Computed values

Task: estimate the r²SCAN result for RuPt in R-3m.
Answer: cell parameter a 2.736 Å, cell parameter along the c axis 13.35 Å, density ρ 17.05 g cm⁻³, mean nearest-neighbour (NN) spacing 2.729 Å, smallest first-neighbour distance of platinum 2.729 Å and longest Pt bond length in the first coordination shell 2.736 Å

Task: estimate the PBE+U result for Li2Fe2F7 in Imm2.
Answer: cell parameter a 7.469 Å, b lattice parameter 10.92 Å and cell parameter along the c axis 6.969 Å

Q: What does GGA-PBE give for Sn2GeSiO8 in Imm2?
A: The cell parameter a is 6.523 Å, the b lattice parameter is 6.558 Å, the cell parameter along the c axis is 6.044 Å, the density ρ is 5.987 g cm⁻³, the mean nearest-neighbour (NN) spacing is 1.876 Å and the smallest first-neighbour distance of silicon is 1.773 Å.

Q: What does GGA-PBE give for orthorhombic Ba₂Ru₂N₃F₃ in #42?
A: The cell parameter a is 7.755 Å, the cell parameter along the c axis is 7.257 Å, the density ρ is 4.888 g cm⁻³, the mean nearest-neighbour (NN) spacing is 2.230 Å, the smallest first-neighbour distance of ruthenium is 1.742 Å and the longest Ru bond length in the first coordination shell is 1.862 Å.

Q: What does GGA-PBE give for trigonal Pb₃SiC₂ in #156 (at 3 GPa)?
A: The cell parameter a is 3.356 Å, the cell parameter along the c axis is 12.37 Å, the density ρ is 9.275 g cm⁻³, the mean nearest-neighbour (NN) spacing is 2.251 Å and the mean radius of the first coordination shell around the lead site is 2.350 Å.

Q: What does GGA-PBEsol give for tetragonal HfZr₃O₈ in #121 (+0.75% biaxial strain parallel to (110))?
A: The cell parameter a is 5.067 Å, the cell parameter along the c axis is 10.43 Å, the density ρ is 7.197 g cm⁻³, the mean nearest-neighbour (NN) spacing is 2.065 Å, the smallest first-neighbour distance of zirconium is 2.064 Å and the longest Zr bond length in the first coordination shell is 2.080 Å.

Task: estimate the r²SCAN result for HfZr3C4 in Pm-3m (-2% uniaxial strain along [111]).
Answer: cell parameter a 4.676 Å, density ρ 8.129 g cm⁻³, mean nearest-neighbour (NN) spacing 2.338 Å, smallest first-neighbour distance of hafnium 2.338 Å, longest Hf bond length in the first coordination shell 2.338 Å and mean strain normal to the load axis 0.433 %

Task: estimate the GGA-PBEsol result for GeSi9C2 in Pm (+2% uniaxial strain along [100]).
Answer: cell parameter a 6.396 Å, b lattice parameter 3.520 Å, cell parameter along the c axis 8.743 Å, density ρ 2.948 g cm⁻³, mean nearest-neighbour (NN) spacing 2.091 Å and smallest first-neighbour distance of carbon 1.916 Å

Q: What does GGA-PBEsol give for Zr4Cu4HgGe in Cmmm (+0.5% biaxial strain in the (010) plane)?
A: The cell parameter a is 4.165 Å, the b lattice parameter is 13.05 Å, the cell parameter along the c axis is 6.184 Å, the density ρ is 8.818 g cm⁻³, the mean nearest-neighbour (NN) spacing is 2.609 Å and the smallest first-neighbour distance of zirconium is 2.760 Å.

Task: estimate the GGA-PBE result for triclinic AgBiV₄O₁₂ in #2 (-1.5% uniaxial strain parallel to [010]).
Answer: cell parameter a 5.668 Å, b lattice parameter 7.178 Å, cell parameter along the c axis 7.376 Å, density ρ 4.210 g cm⁻³, mean nearest-neighbour (NN) spacing 1.790 Å and smallest first-neighbour distance of vanadium 1.628 Å

Task: estimate the r²SCAN result for orthorhombic SnHfSi₂O₈ in #44.
Answer: cell parameter a 6.345 Å, b lattice parameter 6.409 Å, cell parameter along the c axis 5.933 Å, density ρ 6.627 g cm⁻³, mean nearest-neighbour (NN) spacing 1.806 Å and smallest first-neighbour distance of hafnium 2.012 Å

Q: What does GGA-PBEsol give for trigonal CdZnSSe in #156 (-2% biaxial strain parallel to (0001))?
A: The cell parameter a is 3.935 Å, the cell parameter along the c axis is 20.49 Å, the density ρ is 5.236 g cm⁻³, the mean nearest-neighbour (NN) spacing is 2.438 Å, the smallest first-neighbour distance of zinc is 2.321 Å and the longest Zn bond length in the first coordination shell is 2.429 Å.

Q: What does GGA-PBE give for Si2CO6 in C222?
A: The cell parameter a is 4.918 Å, the b lattice parameter is 8.161 Å, the cell parameter along the c axis is 5.276 Å, the density ρ is 2.575 g cm⁻³ and the mean nearest-neighbour (NN) spacing is 1.486 Å.

Task: estimate the rev-vdW-DF2 result for orthorhombic WMo₂ReS₈ in #25 (-2.4% uniaxial strain parallel to [010]).
Answer: cell parameter a 3.162 Å, b lattice parameter 12.04 Å, cell parameter along the c axis 5.497 Å, density ρ 6.496 g cm⁻³, mean nearest-neighbour (NN) spacing 2.402 Å and smallest first-neighbour distance of tungsten 2.409 Å

Task: estimate the GGA-PBEsol result for Bi2TaNbO8 in Pm (+3% uniaxial strain along [100]).
Answer: cell parameter a 4.697 Å, b lattice parameter 3.216 Å, cell parameter along the c axis 11.33 Å, density ρ 7.958 g cm⁻³, mean nearest-neighbour (NN) spacing 2.038 Å and smallest first-neighbour distance of tantalum 1.899 Å

Q: What does PBE+U give for triclinic Rb₃MnF₆ in #2?
A: The cell parameter a is 6.262 Å, the b lattice parameter is 6.397 Å and the cell parameter along the c axis is 6.526 Å.

Q: What does PBE+D3(BJ) give for monoclinic SnPtS₂Se₂ in #6 (+1.2% uniaxial strain parallel to [010])?
A: The cell parameter a is 6.400 Å, the b lattice parameter is 3.753 Å, the cell parameter along the c axis is 10.70 Å, the density ρ is 6.923 g cm⁻³, the mean nearest-neighbour (NN) spacing is 2.539 Å and the smallest first-neighbour distance of sulfur is 2.431 Å.

Task: estimate the GGA-PBEsol result for monoclinic Ga₄Al₂P₅Sb in #8 (-1.6% biaxial strain parallel to (010)).
Answer: cell parameter a 20.11 Å, b lattice parameter 3.970 Å, cell parameter along the c axis 6.699 Å, density ρ 4.013 g cm⁻³, mean nearest-neighbour (NN) spacing 2.352 Å and smallest first-neighbour distance of phosphorus 2.306 Å

Q: What does r²SCAN give for monoclinic Ta₂Nb₄AsP₅ in #8 (-2% uniaxial strain parallel to [010])?
A: The cell parameter a is 12.03 Å, the b lattice parameter is 3.276 Å, the cell parameter along the c axis is 10.17 Å, the density ρ is 8.321 g cm⁻³, the mean nearest-neighbour (NN) spacing is 2.531 Å and the smallest first-neighbour distance of tantalum is 2.518 Å.

When unstrained HfTiO4 (Pbcn) is measured, the density is 7.21 g/cm³.
Q: What does GGA-PBE give for HfTiO4 in Pnc2 (+2.4% biaxial strain in the (001) plane)?
A: The cell parameter a is 5.198 Å, the b lattice parameter is 4.904 Å, the cell parameter along the c axis is 5.597 Å, the density ρ is 6.759 g cm⁻³, the mean nearest-neighbour (NN) spacing is 1.947 Å and the smallest first-neighbour distance of oxygen is 1.881 Å.

Task: estimate the GGA-PBEsol result for tetragonal Ba₂SnTiO₆ in #123 (-0.5% biaxial strain parallel to (110)).
Answer: cell parameter a 4.053 Å, cell parameter along the c axis 8.035 Å, density ρ 6.760 g cm⁻³, mean nearest-neighbour (NN) spacing 2.155 Å, smallest first-neighbour distance of barium 2.809 Å and longest Ba bond length in the first coordination shell 2.898 Å

In the lab, NbB2 (P6/mmm) shows a = 3.09, c = 3.31 Å (C32) and a density of 6.8 g/cm³ (hexagonal, 298 K).
Q: What does GGA-PBEsol give for AlB2-type niobium diboride?
A: The cell parameter a is 3.096 Å, the cell parameter along the c axis is 3.286 Å, the density ρ is 6.972 g cm⁻³, the mean nearest-neighbour (NN) spacing is 2.001 Å, the smallest first-neighbour distance of boron is 1.788 Å and the longest B bond length in the first coordination shell is 1.788 Å.

Task: estimate the GGA-PBEsol result for cubic MgAg₂ in #227.
Answer: cell parameter a 7.670 Å, density ρ 7.067 g cm⁻³, mean nearest-neighbour (NN) spacing 2.868 Å and shortest Ag nearest-neighbor distance 2.712 Å

Q: What does GGA-PBEsol give for BaHfO2S in P4/mmm?
A: The cell parameter a is 4.216 Å, the cell parameter along the c axis is 5.026 Å, the density ρ is 7.061 g cm⁻³ and the mean nearest-neighbour (NN) spacing is 2.364 Å.

Q: What does r²SCAN give for orthorhombic HfZrMo₂Si₂ in #26 (-1.6% biaxial strain parallel to (001))?
A: The cell parameter a is 3.449 Å, the b lattice parameter is 8.065 Å, the cell parameter along the c axis is 7.047 Å, the density ρ is 8.772 g cm⁻³, the mean nearest-neighbour (NN) spacing is 2.570 Å and the smallest first-neighbour distance of molybdenum is 2.487 Å.

Q: What does GGA-PBEsol give for hexagonal MgZn in #194 (+1% biaxial strain parallel to (0001))?
A: The cell parameter a is 5.277 Å, the cell parameter along the c axis is 8.778 Å, the density ρ is 4.221 g cm⁻³, the mean nearest-neighbour (NN) spacing is 2.755 Å, the smallest first-neighbour distance of magnesium is 2.702 Å and the longest Mg bond length in the first coordination shell is 3.262 Å.

Q: What does GGA-PBE give for orthorhombic WMo in #65 (-3% biaxial strain parallel to (100))?
A: The cell parameter a is 3.250 Å, the b lattice parameter is 4.351 Å, the cell parameter along the c axis is 13.06 Å, the density ρ is 15.09 g cm⁻³, the mean nearest-neighbour (NN) spacing is 2.709 Å and the smallest first-neighbour distance of molybdenum is 2.703 Å.

Q: What does GGA-PBEsol give for Zr3CN2 in Immm (-2% uniaxial strain along [001])?
A: The cell parameter a is 3.267 Å, the b lattice parameter is 4.591 Å, the cell parameter along the c axis is 9.541 Å, the density ρ is 7.280 g cm⁻³, the mean nearest-neighbour (NN) spacing is 2.273 Å and the smallest first-neighbour distance of nitrogen is 2.271 Å.

Q: What does GGA-PBE give for tetragonal Cu₆InSn in #123 (+1% biaxial strain parallel to (001))?
A: The cell parameter a is 3.908 Å, the cell parameter along the c axis is 7.679 Å, the density ρ is 8.706 g cm⁻³, the mean nearest-neighbour (NN) spacing is 2.738 Å, the smallest first-neighbour distance of tin is 2.736 Å and the longest Sn bond length in the first coordination shell is 2.763 Å.

In the lab, HoNi10Si2 (P4/nmm) shows a = 8.176, c = 4.657 Å (diffraction).
Q: What does GGA-PBE give for tetragonal HoNi₁₀Si₂ in #129?
A: The cell parameter a is 8.151 Å and the cell parameter along the c axis is 4.662 Å.

Experiment gives SnO2 (cassiterite, P42/mnm) a density of 6.992 g/cm³ (299 K, X-ray diffraction).
Q: What does GGA-PBE give for hexagonal tin(IV) oxide in #180?
A: The cell parameter a is 6.030 Å, the cell parameter along the c axis is 6.637 Å, the density ρ is 3.592 g cm⁻³, the mean nearest-neighbour (NN) spacing is 1.949 Å and the shortest Sn nearest-neighbor distance is 1.949 Å.

Task: estimate the DFT-LDA result for monoclinic Pt₇NiGe₂Si₆ in #6 (-1.6% uniaxial strain parallel to [100]).
Answer: cell parameter a 7.971 Å, b lattice parameter 3.618 Å, cell parameter along the c axis 8.125 Å, density ρ 12.34 g cm⁻³, mean nearest-neighbour (NN) spacing 2.378 Å and smallest first-neighbour distance of nickel 2.335 Å